DFT results

## UO2Cl2 (R-3m)
r2SCAN+D3(BJ) results
volume: 19.6 Å³/atom
measured: UO2Cl2 (Pnma): volume = 20.99 Å³/atom (diffraction)

## CaH2F4 (Fddd)
PBEsol results
bulk modulus: 59 GPa

## C40 tantalum disilicide, uniaxial strain ε = -1% along [11-20]
r2SCAN results
lattice constant c: 6.565 Å
density: 9.158 g/cm³
mean distance to the nearest neighbour: 2.566 Å
shortest distance from Ta to its first shell of neighbours: 2.601 Å
longest distance from Ta to its first shell of neighbours: 2.836 Å
mean transverse strain: 0.159 %
measured: unstrained TaSi2 (CrSi2 type, hexagonal, P6222): a = 4.782, c = 6.569 Å; unstrained TaSi2 (P6222): density = 9.1 g/cm³ (ceramic, 298 K)

## Sr4Au3Sb (I4/mmm), (001) in-plane biaxial strain of -2%
PET-OMAD-S (machine-learned potential) results
energy relative to the unstrained cell: 5.500 meV/atom
mean in-plane stress, positive in tension: -1.585 GPa

## WRuIr2O8 (Cmm2), +3% uniaxial strain along [100]
PBEsol results
theoretical band gap: 0.00 eV

## CaInF6 (Fm-3m), (001) in-plane biaxial strain of -3%
r2SCAN results
remark: doubtful
energy relative to the unstrained cell: 20.02 meV/atom

## TaSn2PtS8 (P2/m), -1% biaxial strain in the (001) plane
r2SCAN+rVV10 results
volume: 21.3 Å³/atom

## NbCo3 (R-3m)
r2SCAN results
formation energy: -0.02 eV/atom
measured: NbCo3 (phase not stated): formation enthalpy = -14.1 kcal/mol (298 K)

## ZrTiZnGa (I-4m2), (001) in-plane biaxial strain of -3.6%
PET-OMat-S (machine-learned potential) results
energy relative to the unstrained cell: 16.18 meV/atom
mean in-plane stress, positive in tension: -4.303 GPa

## LaZnAl (P63mc), +3.38% shear strain between [11-20] and [1-100]
r2SCAN results
energy relative to the unstrained cell: 3.829 meV/atom
shear stress: 1.447 GPa

## NbZrSTe3 (P3m1)
optPBE-vdW results
density of states within about 0.2 eV of the Fermi level: 0.754 states/eV per atom

## tetragonal perovskite SnTiO3
r2SCAN results
remark: doubtful
electron effective mass: 1.08 m_e

## Fe5Ga7 (I4mm)
r2SCAN results
formation energy: 0.01 eV/atom

## W7Ni (I4/mmm)
r2SCAN results
density: 18.09 g/cm³
mean distance to the nearest neighbour: 2.710 Å
lattice constant a: 4.455 Å
lattice constant c: 12.45 Å
mean distance from the W site to its first shell of neighbours: 2.882 Å

## scheelite lutetium orthovanadate, (001) in-plane biaxial strain of -0.8%
HSE06 results
lattice constant a: 4.942 Å
lattice constant c: 11.16 Å
density: 7.066 g/cm³
mean distance to the nearest neighbour: 1.809 Å
shortest distance from Lu to its first shell of neighbours: 2.300 Å
longest distance from Lu to its first shell of neighbours: 2.364 Å
measured: unstrained LuVO4 (zircon type, I41/amd): density = 6.23 g/cm³

## ordered In0.6Ga0.4P (P4/mmm)
HSE06 results
remark: doubtful: it includes the strain energy of another functional's geometry
formation energy: 0.12 eV/atom

## TeBr (C2/m), +2.25% shear deformation between [010] and [100]
r2SCAN+D3(BJ) results
energy relative to the unstrained cell: 0.710 meV/atom
shear stress: 0.300 GPa

## ordered Sn0.5Ge0.5Si2N4 (I-4)
PET-OMat-S (machine-learned potential) results
formation energy: -0.65 eV/atom

## InGa6P4As3 (R3m)
r2SCAN+rVV10 results
remark: doubtful: it includes the strain energy of another functional's geometry
formation energy: -0.44 eV/atom

## Fr4AuBr3 (Cmmm)
r2SCAN results
electron effective mass: 0.56 m_e

## TiGa3 (Pm-3m)
MACE-MPA-0 (machine-learned potential) results
longitudinal speed of sound in a polycrystal: 5.013 km/s
transverse speed of sound in a polycrystal: 2.652 km/s
elastic Debye temperature: 352.7 K

## C14H8S6 (P2_1/c), under 3 GPa
vdW-DF-cx results
hole mass (harmonic mean over directions): 1.776 m_e

## Hf2VSe4Te2 (C2/m)
r2SCAN+D3(BJ) results
density of states within about 0.2 eV of the Fermi level: 0.335 states/eV per atom
spin polarisation near the Fermi level: 47.29 %
largest spin moment on one atom: 1.673 μB

## Pb7SnS6Se2 (C2/m)
r2SCAN results
formation energy: -0.64 eV/atom